Computed values

C-type Tm₂O₃ | r²SCAN | B/G ratio 2.21 | longitudinal wave velocity 5.39 km/s | sound velocity vT (shear mode) 2.86 km/s | average acoustic velocity 3.20 km/s | Debye characteristic temperature 395 K | lower limit of lattice thermal conductivity 1.1 W m-1 K-1 [measured: longitudinal speed of sound 5.008 km/s (Mn2O3 type, polycrystal, 293 K, 96% dense, resonance), transverse speed of sound 2.715 km/s (Mn2O3 type, polycrystal, 293 K, 96% dense, resonance), mean speed of sound 3.03 km/s (polycrystal, 96% dense), Debye temperature 365.6 K (Mn2O3 type, polycrystal, 293 K, from elastic constants, 96% dense)]
FeCo₂ (P4/mmm) | r²SCAN | smallest cobalt–cobalt separation d_min 2.44 Å | shortest Fe–Co bond length 2.44 Å
HfPt₆Sb (P4/mmm), Sb-121 Mossbauer data | r²SCAN | Sb Mössbauer isomer shift with respect to InSb 0.93 mm/s | quadrupolar coupling constant at the Sb nucleus -2.16 mm/s | Vzz(Sb) 4.92 ×10²¹ V/m² | EFG asymmetry parameter η at the Sb site 0.00
LiBa2CoH6 (P-3m1) | r²SCAN | formation energy from the elements -0.54 eV per atom
NbZn₁₅ (P6̄m2) | r²SCAN | atomic volume 14.5 Å^3/atom
RbCeRuH₆ (F4̄3m) | r²SCAN | average QTAIM atomic volume of Rb 21.0 Å^3 | average QTAIM atomic volume of Ce 22.1 Å^3 | average QTAIM atomic volume of Ru 16.4 Å^3 | average QTAIM atomic volume of H 8.7 Å^3
Bi2Te2O5(TeO3)2 (P21/c) | r2SCAN shifted to the HSE06 gap + SOC | long-wavelength refractive index 2.25 | electronic dielectric constant 5.04 | RI at 589 nm 2.34 | Δn (long-wavelength limit) 0.068 | birefringence (λ = 589 nm) 0.083 | Abbe number 18 [measured: Bi2Te2O5(TeO3)2 (chekhovichite, P21): refractive index 2.65 (at 589 nm, greatest principal value)]
TiVCl₆ (P3̄1m) | r2SCAN+U+rVV10 | energy above the hull (EAH) 32 meV atom⁻¹ | crystal density 2.68 g/cm³
MnPdAs (P6̄2m) | r²SCAN (remark: metallic, and in good metals electrons carry most of the heat) | carrier thermal conductivity LσT at 300 K calculated with PBEsol 12 W m-1 K-1 | B/G ratio 6.59 | longitudinal wave velocity 4.19 km/s | sound velocity vT (shear mode) 1.49 km/s | average acoustic velocity 1.69 km/s | Debye characteristic temperature 200 K | lower limit of lattice thermal conductivity 0.63 W m-1 K-1
Li₂NpCl₆ (P4₂/mnm) | r²SCAN | energy above the hull (EAH) 0.0 meV atom⁻¹ | cohesive energy per atom 3.83 eV per atom | crystal density 3.52 g/cm³ | formation energy E_f calculated with spin–orbit coupling (SOC) -2.131 eV per atom
Pa₃PuO₈ (Pm3̄m) | r²SCAN | calculated width of the forbidden gap in the insulating spin sub-band 4.10 eV
NbI3 (C2/m) | r2SCAN+rVV10 | energy above the hull (EAH) 39 meV atom⁻¹ | cohesive energy per atom 3.38 eV per atom | crystal density 5.41 g/cm³ | formation energy E_f calculated with spin–orbit coupling (SOC) -0.577 eV per atom
RbLiSeF6 (P312) | r²SCAN | me* (∥ ab) 1.6 m0 | electron mass parallel to the c-axis 2.4 m0
Ba₃Ce₂UAs₆ (C2/m) | r2SCAN+rVV10 | calculated energy gap 0.00 eV
TaMo₃B₂C₂ (Amm2) | r²SCAN | smallest boron–boron separation d_min 1.85 Å | shortest Mo–C bond length 2.07 Å | shortest Ta–C bond length 2.19 Å
Ag₃Ga (Imm2) | r²SCAN | ρλ figure of merit along the worst transport axis 12.4 ×10⁻¹⁶ Ω m²